Computed values

trigonal Hf2NbS3Te3 [P3m1, No. 156], Bi_Nb, 1 out of 4 by optB86b-vdW → near-Fermi-level density of states (DOS, window half-width ≈ 0.4 eV) 0.368 states/eV per atom
RuNi4Al5 [P4/mmm], Cd substituting for Al (site 3 of 3), 1 in 20 by HSE12s → near-Fermi-level density of states (DOS, window half-width ≈ 0.4 eV) 0.307 states/eV per atom
orthorhombic Ca2Ni4PAs3 [C222, No. 21], Si_As (4-fold site), 1 out of 9 by r2SCAN meta-GGA → near-Fermi-level density of states (DOS, window half-width ≈ 0.4 eV) 0.547 states/eV per atom
HfIr4Al3 [P4/mmm], neutral Al-on-Hf antisite, 32-atom cell by MS0 → near-Fermi-level density of states (DOS, window half-width ≈ 0.4 eV) 0.265 states/eV per atom
monoclinic MgYAg6 [C2/m, No. 12], Pb_Ag (next to 8 Ag, 3 Mg and 1 Y), 16.7% Pb-doped by r2SCAN meta-GGA → near-Fermi-level density of states (DOS, window half-width ≈ 0.4 eV) 0.337 states/eV per atom
trigonal Nb6CrGa2 [P31m, No. 157] by r2SCAN+SOC → near-Fermi-level density of states (DOS, window half-width ≈ 0.4 eV) 0.784 states/eV per atom
LaAu5 [P6/mmm], Zn substituting for Au (6-fold site), 10% Zn by r2SCAN+D4 → near-Fermi-level density of states (DOS, window half-width ≈ 0.4 eV) 0.551 states/eV per atom
tetragonal HfIrAl5 [P4/mmm, No. 123] by r2SCAN meta-GGA → near-Fermi-level density of states (DOS, window half-width ≈ 0.4 eV) 0.312 states/eV per atom
TiMoS2Se2 [P3m1], Cl substituting for S (next to 3 Ti), 1 in 8 by DFT-LDA → near-Fermi-level density of states (DOS, window half-width ≈ 0.4 eV) 0.336 states/eV per atom
orthorhombic Mg14GaSn [Amm2, No. 38], Mg_i^0, 32-atom supercell by r2SCAN meta-GGA → near-Fermi-level density of states (DOS, window half-width ≈ 0.4 eV) 0.372 states/eV per atom
tetragonal Ti4TaAl5 [P4/mmm, No. 123], In_Al (site 2 of 3), 1 out of 20 by r2SCAN-L → near-Fermi-level density of states (DOS, window half-width ≈ 0.4 eV) 0.776 states/eV per atom
trigonal Ta3V8Au [P3m1, No. 156] by HSE12 → near-Fermi-level density of states (DOS, window half-width ≈ 0.4 eV) 0.568 states/eV per atom, isotropic shear modulus μ (Hill approximation) 68.39 GPa, VRH-averaged elastic modulus E 185.4 GPa, elastic tensor component C11 310.4 GPa, elastic tensor component C12 178.6 GPa, elastic tensor component C13 152.3 GPa
cubic Mn3Pt [Pm-3m, No. 221] by OFR2 → near-Fermi-level density of states (DOS, window half-width ≈ 0.4 eV) 1.120 states/eV per atom, degree of spin polarisation around E_F 13.15 %, max. atomic spin moment m_s 0.885 Bohr magnetons [experiment: ordered moment = 3 μB (for Mn, give or take 0.3, at 77 K, by neutron diffraction, on a powder)]
tetragonal ZrTi3N4 [I4/mmm, No. 139], B_N (next to 4 Ti and 2 Zr), 1 out of 16 by DFT-LDA → near-Fermi-level density of states (DOS, window half-width ≈ 0.4 eV) 0.393 states/eV per atom
trigonal Pt2Pd7 [P-31m, No. 162], Va_Pt^0, 27-atom supercell by HLE17 → near-Fermi-level density of states (DOS, window half-width ≈ 0.4 eV) 1.709 states/eV per atom
tetragonal BaV2P2 [I4/mmm, No. 139], S_P, 1 out of 10 by HSE06 hybrid DFT → near-Fermi-level density of states (DOS, window half-width ≈ 0.4 eV) 0.459 states/eV per atom